Measurements on CoZr (Pm-3m) find a shear modulus of 49.2 GPa (polycrystal, 296 K, ultrasonic), a Young's modulus of 132 GPa (polycrystal, 296 K, ultrasonic), a Poisson's ratio of 0.338 (polycrystal, ultrasonic), a density of 7.7 g/cm³ and a bulk modulus of 140 GPa (polycrystal, 296 K, ultrasonic). According to DFT (r2SCAN), B2 CoZr has a G of 67.5 GPa, a Young's modulus E of 173 GPa, a ν of 0.28, a D_calc of 7.54 g/cm3, a K of 133 GPa and a universal anisotropy of 0.01.
According to DFT (r2SCAN), Hf4C2SbTe (P-6m2, #187) has a G of 85.6 GPa, a Young's modulus E of 216 GPa, a ν of 0.26, a D_calc of 11.7 g/cm3, a K of 153 GPa and a universal anisotropy of 0.44.